DFT results

- molybdenum trifluoride (space group Pm-3m, no. 221): PBE enthalpy of formation -2.22 eV atom⁻¹
- PbFCl-type strontium fluoroiodide: an optimally tuned hybrid (PBE-based, with a spin-orbit correction) theoretical difference between the minimum direct gap and the fundamental gap with the optimally tuned hybrid functional 0.00 eV
- lanthanum sulfide bromide (space group P2_1/c, no. 14): PBE crystal density 4.55 g/cm^3, decomposition energy (negative if stable) -23 meV/atom, atomization energy per atom 5.05 eV atom⁻¹; vs lab value: LaSBr (CeSI type, orthorhombic, Pbca): density 4.72 g/cm³ (X-ray density)
- Bi2Cl3Cs3I6 (space group P-3m1, no. 164): PBE enthalpy of formation -1.16 eV atom⁻¹
- Cs2N2Nb2O3 (space group C2/m, no. 12): r2SCAN enthalpy of formation -1.96 eV atom⁻¹
- B4FeNiW4 (space group P4/mnc, no. 128): r2SCAN enthalpy of formation -0.37 eV atom⁻¹
- CsCuHfSTe2 (space group Cmcm, no. 63): mBJ theoretical offset of the smallest direct gap above Eg from the modified Becke–Johnson (mBJ) potential 0.00 eV
- layered LiO2V (space group R-3m, no. 166): PBE+U ε∞ 5.23, frequency of the lowest Γ-point optical mode 205 1/cm, frequency of the highest optical mode at the Γ point (LO–TO splitting included) 656 1/cm
- AgCuF6Rb2 (space group I4/mmm, no. 139), spin polarization neglected: r2SCAN crystal density 5.03 g/cm^3, atomization energy per atom 3.57 eV atom⁻¹, DOS at EF 0.241 per eV per atom
- Al3Hf2Ru (space group R-3m, no. 166): PBE enthalpy of formation -0.56 eV atom⁻¹
- Br3LiMg3S2 (space group P3m1, no. 156): r²SCAN+rVV10 theoretical minimum vertical gap of the isolated monolayer minus its band gap 0.61 eV, single-layer E_vac − E_VBM (E_vac − EF for a metal) 6.46 eV, vacuum level offset ΔE_vac between the two sides of an isolated layer 2.74 eV, theoretical Eg(monolayer) − Eg(bulk) -0.89 eV, 2D magnetization M2D of a freestanding layer 0 μB per nm²
- Bi3Na3Tl4 (space group Cmmm, no. 65): r2SCAN enthalpy of formation -0.22 eV atom⁻¹
- Be2F7Sc (space group Pa-3, no. 205): PBE0 theoretical band gap Eg 10.34 eV
- GaGePdRhU (space group P4/nmm, no. 129): r2SCAN crystal density 10.82 g/cm^3, decomposition energy (negative if stable) 47 meV/atom, atomization energy per atom 5.00 eV atom⁻¹, DOS at EF 0.69 per eV per atom
- Cs2CuSb (space group Cmcm): DD-RSH-CAM with spin-orbit coupling theoretical smallest vertical gap relative to the band gap Eg, both from DD-RSH-CAM 0.04 eV
- Cu2CrO5 (space group I41/a): r2SCAN largest site-resolved magnetic moment 0.57 μ_B, saturation magnetization 0.00 T, energy of the lowest non-ferromagnetic order relative to the ferromagnetic state -19 meV per magnetic atom
- FeHf2O13Ta3 (space group Cm, no. 8): PBE crystal density 7.22 g/cm^3, decomposition energy (negative if stable) 32 meV/atom, atomization energy per atom 7.15 eV atom⁻¹
- AgS (space group C2/m, no. 12): r²SCAN+D4 crystal density 5.57 g/cm^3, decomposition energy (negative if stable) 71 meV/atom
- B4Rh5Sr2 (space group Fmmm, no. 69): PBE bulk modulus 150 GPa
- KMnF4 (space group C2/m): r²SCAN+U+rVV10 enthalpy of formation -2.90 eV atom⁻¹
- AuCaSi (space group Imm2, no. 44): r2SCAN enthalpy of formation -0.74 eV atom⁻¹
- Ni3SiZr2 (space group P6_3/mmc, no. 194): r2SCAN crystal density 7.65 g/cm^3, decomposition energy (negative if stable) 52 meV/atom, atomization energy per atom 5.64 eV atom⁻¹, DOS at EF 0.77 per eV per atom
- C2GdMn (space group Amm2, no. 38), double counting: fixed, kelvin: 600: PBEsol+DMFT at 600 K with a fixed double counting, paramagnetic charge gap of the paramagnetic DMFT solution 0.0 eV, long-lived local magnetic moment (DMFT) 1.9 μ_B, instantaneous local moment from dynamical mean-field theory 2.58 μ_B
- Co2Cs8I3S5 (space group Cm, no. 8): r²SCAN+rVV10 total magnetic moment per atom 0.06 Bohr magnetons per atom
- magnesium orthotellurate (space group R-3, no. 148): r2SCAN crystal density 4.47 g/cm^3, decomposition energy (negative if stable) -49 meV/atom, atomization energy per atom 4.78 eV atom⁻¹; vs lab value: density 4.47 g/cm³ (rhombohedral Mg3TeO6 type, X-ray density)
- Ti3V3BP2 (space group P-62m): r2SCAN mean atomic volume 12.9 Å3/atom
- Mo3PbSe3 (space group P6_3/m, no. 176): a Pourbaix diagram (r²SCAN, with tabulated energies of ions and oxides) atomic fraction lost to dissolution or gas evolution at pH 0 and 0 V (excluding O and H) 29 %, Pilling–Bedworth ratio for the O-containing solids formed at pH 0 and 0 V 0.0, energy above the Pourbaix hull at pH = 0 and E = 0 V 0.54 eV atom⁻¹
- Li2FeN (space group P6/mmm): PBE crystal density 3.24 g/cm^3, decomposition energy (negative if stable) 54 meV/atom, atomization energy per atom 3.65 eV atom⁻¹, DOS at EF 0.35 per eV per atom
- B2Be3N2O3 (space group Cmc2_1, no. 36): PBE mean atomic volume 6.5 Å3/atom
- I6Na2Po (space group P-31m, no. 162): DD-RSH-CAM with spin-orbit coupling theoretical smallest vertical gap relative to the band gap Eg, both from DD-RSH-CAM 0.20 eV
- GdMgPt2 (space group P6_3/mmc, no. 194): PBE theoretical band gap Eg 0.00 eV
- BCoRe (space group P-62m, no. 189): r2SCAN total magnetic moment per atom 0.47 Bohr magnetons per atom